Calculated properties

According to PET-MAD-S 1.6 (machine-learned potential), intermetallic AuSn2 (No. 139) (-2.4% biaxial strain in the (001) plane) has an energy relative to the unstrained structure of 5.451 meV/atom and a ⟨σ∥⟩ (tension positive) of -1.549 GPa.

According to optB88-vdW, titanium molybdenum rhenium telluride (TiMo2ReTe8) (No. 187) (at 3 GPa) has a density of states within about 0.4 eV of the Fermi energy of 0.448 states/eV per atom.

According to PET-OMat-S+D3(BJ) (machine-learned potential), GeSiC2 (No. 156) (+2% biaxial strain in the (0001) plane) has a volume per atom of 11.5 Å³ per atom.

At the DFT (LDA) level, intermetallic WMo (No. 74) (started as C2/m) shows a computed band gap of 0.00 eV.

According to MACE-MPA-0 (machine-learned potential), intermetallic Fe2PtNi (No. 47) (+0.8% biaxial strain in the (010) plane) has an energy relative to the unstrained structure of 1.014 meV/atom and a ⟨σ∥⟩ (tension positive) of 1.571 GPa.

At the PBE+D3(BJ) level, vanadium platinum selenide (VPtSe4) (No. 164) shows a total magnetic moment per atom of 0.20 μB/atom.

At the DFT-PBEsol level, silver copper aluminum selenide (AgCuAl2Se4) (No. 82) (remark: without LO-TO splitting) shows a highest optical phonon frequency at Γ of 361 cm-1.

According to DFT (LDA), SrPbTiSnO6 (Pmm2) (-3% biaxial strain in the (001) plane) has a volume per atom of 12.3 Å³ per atom.

At the AM05 level, TiMo (Cmmm) (remark: without LO-TO splitting) shows a highest optical phonon frequency at Γ of 240 cm-1.

At the HSE06@PBE level, Al2AsSb (No. 160) (+2.4% biaxial strain in the (10-10) plane, other dimensions held) shows a computed band gap of 0.66 eV.

According to DFT-PBEsol, niobium tungsten oxide (NbWO4) (No. 65) (+1.6% uniaxial strain along [010]) has a first-shell Nb bond distance (max.) of 2.062 angstrom and an avg. transverse strain εT of -0.278 %.

At the DFT (r2SCAN) level, Si2GeSn (No. 115) (+1% biaxial strain in the (110) plane, other dimensions held) (remark: without LO-TO splitting) shows a highest optical phonon frequency at Γ of 373 cm-1.

At the DFT (LDA) level, titanium aluminum nitride (Ti3AlN) (No. 221) (at 6 GPa) shows a softest optical mode frequency at q = 0 (negative if unstable) of 130.0 cm-1.

At the HSE06@PBE level, W3MoSe6Te2 (No. 156) (+1.5% biaxial strain in the (0001) plane, other dimensions held) shows a computed band gap of 0.99 eV.

According to rSCAN, Cr3PtN (Pm-3m) (spins ferromagnetic) (remark: doubtful: it includes the strain energy of another functional's geometry) has an E_f of -0.30 eV atom⁻¹.

At the rSCAN level, Sr2HfTiO6 (P4/mcc) (remark: doubtful) shows a reciprocal of the direction-averaged inverse hole effective mass of 2.086 m₀.

According to GLLB-SC, hafnium zirconium chloride (HfZrCl8) (No. 3) (+1.5% biaxial strain in the (001) plane) (remark: doubtful) has a reciprocal of the direction-averaged inverse hole effective mass of 2.106 m₀.

At the DFT-PBE level, theta-Al2O3 (C2/m) (-1.6% biaxial strain in the (001) plane) shows a computed minimum direct band gap of 4.958 eV. Experiment gives unstrained Al2O3 (α (corundum), R-3c) a band gap of 9.0 eV (approximate value).

According to rigid-ion Morse (force field), SiGeO4 (Cmmm) has a volume per atom of 8.9 Å³ per atom.

At the DFT-PBEsol level, A15 Nb3Ga (Pm-3n) shows a volume per atom of 16.8 Å³ per atom. As measured, Nb3Ga (Pm-3n) has a volume of 17.21 Å³/atom (diffraction).

At the Stillinger-Weber (force field) level, an atomically thin sheet of MoSeTe (+1.2% biaxial strain in its plane) shows a softest optical mode frequency at q = 0 (negative if unstable) of 136.4 cm-1.

At the DFT (r2SCAN) level, scandium nickel phosphide (ScNiP) (No. 216) shows a density of 4.943 g/cc, an average nearest-neighbor distance of 2.449 angstrom, a unit-cell parameter a of 5.656 angstrom and an average of the 4 shortest interatomic distances from the P site of 2.449 angstrom.

According to DFT (LDA), FeNiB2 (Amm2) has a total magnetic moment per atom of 0.25 μB/atom.

According to DFT-PBEsol, intermetallic PdPt (No. 164) (on the lattice of PdNi) has a density of states within about 0.2 eV of the Fermi energy of 1.969 states/eV per atom and a mean Fermi velocity ⟨vF⟩ of 2.741 10⁵ m/s.

At the r2SCAN+rVV10 level, SbSBr (No. 62) (on the lattice of SbSI) shows an electron band mass of 0.47 m₀.

At the MACE-MPA-0 (machine-learned potential) level, barium tin titanium oxide (Ba3SnTi2O9) (No. 123) (remark: without LO-TO splitting) shows a highest optical phonon frequency at Γ of 653 cm-1.

According to PET-OMat-S (machine-learned potential), calcium hafnium nickel silicide (CaHfNi4Si4) (No. 12) has a softest optical mode frequency at q = 0 (negative if unstable) of 100.5 cm-1.

At the TPSS level, SnGeSi2O8 (No. 44) (at 5 GPa) shows a computed band gap of 2.90 eV.

At the SevenNet-0+D3(BJ) (machine-learned potential) level, InTe (R3m) shows a bulk modulus B of 23 GPa. Measurements on InTe (I4/mcm) find a bulk modulus of 28.7 GPa (high-pressure diffraction).

According to MACE-MPA-0 (machine-learned potential), Ge3SSe2 (P-3m1) (remark: without LO-TO splitting) has a highest optical phonon frequency at Γ of 217 cm-1.

At the revTPSS level, In4As3P (No. 215) shows a volume per atom of 27.9 Å³ per atom.

At the DFT-PBE level, Sr2ZrTiO6 (I4/m) shows a volume per atom of 13.2 Å³ per atom.